{"formula": "WRu3 intermetallic", "sg": "Pm-3m", "xc": "CHGNet 0.3.0 (machine-learned potential)", "volume per atom [A^3/atom]": 14.4}
{"formula": "MgYPdCu intermetallic", "sg": "F-43m", "xc": "r2SCAN", "volume per atom [A^3/atom]": 18.6}
{"formula": "Lu2O3 (lutetium oxide)", "sg": "C2/m", "xc": "r2SCAN", "density ρ [g cm⁻³]": 10.21, "mean nearest-neighbour distance [Å]": 2.176, "a [Å]": 12.83, "unit-cell edge length b [Å]": 3.395, "c lattice constant [Å]": 6.657, "β (conventional cell) [degrees]": 116.8, "expt.": "Lu2O3 (Ia-3): density 9.42 g/cm³ (theoretical density)"}
{"formula": "Mg4S2SeTe", "sg": "Amm2", "xc": "MS-PBEl", "computed E_gap [eV]": 2.26}
{"formula": "ordered Mg0.25Cd0.75Se0.25Te0.75", "sg": "Pmm2", "xc": "PET-MAD-S 1.6 (machine-learned potential)", "K0 [GPa]": 39}
{"formula": "MgZrIn6 intermetallic", "sg": "P4/mmm", "xc": "PBEsol", "bulk resistivity at room temperature [μΩ·cm]": 23.2}
{"formula": "Ti2NiAu intermetallic", "sg": "P4mm", "case": "(100) in-plane biaxial strain of +2.4%", "xc": "SCAN+rVV10", "D(E) averaged from about 0.2 eV below to about 0.2 eV above EF [states/eV per atom]": 0.758, "average Fermi velocity [10⁵ m/s]": 2.908}
{"formula": "Ca2CuIn intermetallic", "sg": "P4/mmm", "xc": "HSE06", "computed E_gap [eV]": 0.00}
{"formula": "CaC2-type barium peroxide", "xc": "LDA", "computed E_gap [eV]": 1.93}
{"formula": "Sc3NbO (scandium niobium oxide)", "sg": "Pm-3m", "xc": "MACE-MPA-0 (machine-learned potential)", "remark": "without LO-TO splitting", "highest-frequency Γ mode without LO–TO splitting [cm-1]": 393}
{"formula": "BaAg2Al intermetallic", "sg": "R-3m", "case": "in the BaCu2Al lattice", "xc": "r2SCAN", "bulk resistivity at room temperature [μΩ·cm]": 15.3}
{"formula": "ordered Al0.5In0.5Pt", "sg": "Pmm2", "xc": "HSE06", "D(E) averaged from about 0.2 eV below to about 0.2 eV above EF [states/eV per atom]": 0.265, "average Fermi velocity [10⁵ m/s]": 9.424}
{"formula": "ordered Ba0.5Ca0.5SbN", "sg": "P-4m2", "xc": "LDA", "formation energy per atom [eV/atom]": -0.50}
{"formula": "K3Na3H4F2", "sg": "Cm", "xc": "PBEsol", "formation energy per atom [eV/atom]": -1.00}
{"formula": "Ti5Cu", "sg": "P4/mmm", "xc": "PBEsol", "formation energy per atom [eV/atom]": -0.03}
{"formula": "ordered Sc0.4In0.4Al0.2N", "sg": "R-3m", "xc": "GW (G0W0@r²SCAN)", "computed E_gap [eV]": 2.53}
{"formula": "Ta2TiVN4 (tantalum titanium vanadium nitride)", "sg": "P4mm", "xc": "MACE-MPA-0 (machine-learned potential)", "volume per atom [A^3/atom]": 10.1}
{"formula": "ordered In0.25Ga0.5Al0.25P", "sg": "P-42m", "case": "(001) in-plane biaxial strain of +0.5%", "xc": "GFN1-xTB (tight binding)", "volume per atom [A^3/atom]": 23.0}
{"formula": "Cd2HfO4 (cadmium hafnium oxide)", "sg": "C2/m", "xc": "EV93", "mean high-frequency relative permittivity": 4.465, "isotropically averaged refractive index n(λ → ∞)": 2.113}
{"formula": "Ba2MgAgAu4Zn4", "sg": "C2/m", "xc": "HSE06", "volume per atom [A^3/atom]": 22.8}
{"formula": "AgLi2LaP2 (silver lithium lanthanum phosphide)", "sg": "P-3m1", "case": "in the NaLi2LaP2 lattice", "xc": "SCAN", "computed E_gap [eV]": 0.76}
{"formula": "double perovskite MgLa2GeO6", "xc": "PBEsol", "remark": "doubtful: the cell is unstable against strain in DFT", "elastic modulus C11 [GPa]": 247.2, "elastic modulus C12 [GPa]": 149.0, "elastic modulus C13 [GPa]": 93.05, "elastic modulus C33 [GPa]": 305.1, "elastic modulus C44 [GPa]": 35.34}
{"formula": "RuNi2Ge4 (ruthenium nickel germanide)", "sg": "R-3m", "xc": "PBEsol", "remark": "without LO-TO splitting", "highest-frequency Γ mode without LO–TO splitting [cm-1]": 256}
{"formula": "V4NiPd intermetallic", "sg": "Cmmm", "case": "(001) in-plane biaxial strain of +1.5%", "xc": "r2SCAN", "volume per atom [A^3/atom]": 13.0}
{"formula": "ordered LiInS0.5Te1.5", "sg": "C2", "xc": "optB88-vdW", "conduction-band effective mass [m0]": 0.21}
{"formula": "Ga3B2P5", "sg": "R3m", "xc": "r2SCAN", "density ρ [g cm⁻³]": 3.827, "mean nearest-neighbour distance [Å]": 2.137, "a [Å]": 3.602, "c lattice constant [Å]": 44.68, "mean radius of the first coordination shell around the phosphorus site [Å]": 2.210}
{"formula": "Ag4ZnCuAl2 intermetallic", "sg": "Cmmm", "xc": "PBEsol", "volume per atom [A^3/atom]": 15.1}
{"formula": "LaCo2Ge2 (lanthanum cobalt germanide)", "sg": "I4/mmm", "xc": "PBEsol", "volume per atom [A^3/atom]": 16.5}
{"formula": "graphite (C)", "sg": "P63/mmc", "case": "+1% uniaxial strain along [1-100]", "xc": "rVV10", "volume per atom [A^3/atom]": 8.9, "expt.": "unstrained C (P63/mmc): volume 8.82 Å³/atom (diffraction)"}
{"formula": "AlB2-type hafnium diboride", "sg": "P6/mmm", "case": "-3% uniaxial strain parallel to [11-20]", "xc": "rev-vdW-DF2", "remark": "without LO-TO splitting", "highest-frequency Γ mode without LO–TO splitting [cm-1]": 892}
{"formula": "NaIrTe2 (sodium iridium telluride)", "sg": "P6_3/mmc", "xc": "r2SCAN", "volume per atom [A^3/atom]": 26.1}
{"formula": "MoTiSiGe3", "sg": "C2", "xc": "HSE06", "computed E_gap [eV]": 0.00}